## In5P3As2 (#44)
PET-OMat-S (machine-learned potential) results
remark: without LO-TO splitting
highest optical phonon frequency at Γ: 313 1/cm

## NaS (P31m), neutral H interstitial, 36-atom cell
DFT (PBEsol) results
remark: doubtful
total spin moment per cell: 0.076 Bohr magnetons
highest spin moment of any atom: 0.016 Bohr magnetons

## GeSi3O8 (#65), Ag replacing Si (Ag_Si) (site 1 of 2), 1 in every 6 substituted
DFT (r2SCAN) results
remark: doubtful
total spin moment per cell: 0.500 Bohr magnetons
highest spin moment of any atom: 0.199 Bohr magnetons

## AlSb, (110)-oriented surface, film 11.0 angstroms in thickness
HSE06@PBE results
EA: 4.0 eV
measured: electron affinity = 3.65 eV (single crystal, (110) face, photoelectric threshold minus gap)

## TiO2 (#62), (001)-oriented surface, film 9.0 angstroms in thickness
SCAN results
EA: 3.9 eV
measured: TiO2 (phase not stated): electron affinity = 4.1 eV

## GaBNP (R3m), (11-20) surface, 6.4 Å film
PBE+D4 results
E_vac − E_VBM: 5.3 eV

## AlGaN2 (#156), neutral H interstitial (H_i), supercell size: 36 atoms
DFT (PBE) results
highest spin moment of any atom: 0.190 Bohr magnetons

## ZnCl2 (Pna21), (100) surface, 6.4 Å film
DFT (PBEsol) results
E_vac − E_VBM: 7.4 eV

## BiSbSTe2 (#160)
MACE-MPA-0+D3(BJ) (machine-learned potential) results
G_Hill: 17.23 GPa
Hill-averaged Young's modulus: 45.08 GPa
elastic modulus C11: 72.80 GPa
elastic modulus C12: 32.55 GPa
elastic modulus C13: 29.66 GPa
elastic modulus C33: 41.04 GPa

## Hf2Pd, (100) thin film, ca. 8 Å thick, outermost palladium exchanged for mercury
DFT (PBEsol) results
work function φ: 3.5 eV

## InGaNAs (#160), ε_biaxial = -1%, strain plane (0001) in the ordered-cell basis
DFT (PBEsol) results
DOS within ~0.4 eV of EF: 0.099 states/eV per atom

## Cd2ZnSeTe2 (#44), (010)-oriented surface, film 8.8 angstroms in thickness
DFT (LDA) results
E_vac − E_VBM: 5.4 eV

## TiSiC2 (#8)
DFT (PBE) results
computed largest Eg near the Fermi energy: 0.863 eV
computed energy of the lowest unoccupied state relative to the highest occupied state: 0.863 eV

## BiSbSeTe2 (#8), (010)-oriented surface, film 4.2 angstroms in thickness
PET-MAD-S 1.6 (machine-learned potential) results
surface energy σ: 0.2 J/m²

## Ni2GeSi (#26)
DFT (PBEsol) results
DOS within ~0.2 eV of EF: 0.301 states/eV per atom

## RbFeCl3 (P63/mmc), (10-10) surface, 12.2 Å film
DFT (PBEsol) results
surface energy σ: 0.1 J/m²

## HfTi3N4Cl4 (#35)
DFT (LDA) results
computed minimum direct energy gap: 0.734 eV

## WMoGeSi3 (#38), (010)-oriented surface, film 9.2 angstroms in thickness
DFT (r2SCAN) results
remark: doubtful
DOS within ~0.2 eV of EF: 0.448 states/eV per atom

## beta-Sn3N4, (0001)-oriented surface, film 6.9 angstroms in thickness
DFT (PBE) results
computed minimum direct energy gap: 0.223 eV
measured: bulk Sn3N4 (γ, spinel, Fd-3m): band gap = 1.55 eV

## CdCuSe2 (#160), (11-20)-oriented surface, film 4.0 angstroms in thickness
MACE-MPA-0 (machine-learned potential) results
surface energy σ: 0.2 J/m²

## ZrNCl (#166), two-dimensional crystal, 1 monolayer
DFT (LDA) results
computed band gap: 1.9 eV
measured: bulk ZrNCl (R-3m): band gap = 3.0 eV

## BaPbSn2O6 (#38)
HSE06@PBE results
computed largest Eg near the Fermi energy: 2.710 eV
computed energy of the lowest unoccupied state relative to the highest occupied state: 2.710 eV

## TlGaSeTe (#127), (100)-oriented surface, film 8.5 angstroms in thickness
HSE06@PBE results
computed minimum direct energy gap: 1.575 eV

## Mg3ZnSi4N8 (#1), neutral N vacancy (V_N) (site 4 of 8), supercell size: 32 atoms
DFT (PBEsol) results
computed largest Eg near the Fermi energy: 1.868 eV
computed energy of the lowest unoccupied state relative to the highest occupied state: 0.357 eV

## rutile HfO2 (#136), (001)-oriented surface, film 4.9 angstroms in thickness
vdW-DF-C09 results
E_vac − E_VBM: 4.6 eV

## tetragonal FeTe (#129), two-dimensional crystal, 3-layer-thick film
rev-vdW-DF2 results
DOS within ~0.2 eV of EF: 0.685 states/eV per atom
electron spin polarization in an energy window around EF: 13.00 %
highest spin moment of any atom: 2.014 Bohr magnetons

## Hf3C2N (I4/mmm), (001) surface, 13.7 Å film
WC results
remark: doubtful: it includes the strain energy of another functional's geometry
surface energy σ: 2.0 J/m²

## LiGaS2 (#122), (110)-oriented surface, film 8.0 angstroms in thickness
optB88-vdW results
E_vac − E_VBM: 6.4 eV

## zincblende SiGe
rev-vdW-DF2 results
G_Hill: 55.89 GPa
Hill-averaged Young's modulus: 133.7 GPa
elastic modulus C11: 129.6 GPa
elastic modulus C12: 45.26 GPa
elastic modulus C44: 67.47 GPa
polycrystalline Poisson's ratio ν (Hill average): 0.196

## W4Al4Bi3Sb (#44)
DFT (PBE) results
DOS within ~0.4 eV of EF: 0.310 states/eV per atom
mixing enthalpy with respect to I4mm WAlBi and I4mm WAlSb: 7.574 meV/atom

## IrNiGeSi (#31), (100)-oriented surface, film 5.3 angstroms in thickness
DFT (PBE) results
surface energy σ: 1.7 J/m²

## Cu3In2AlO6 (#12), (100)-oriented surface, film 7.0 angstroms in thickness
DFT (PBEsol) results
E_vac − E_VBM: 5.7 eV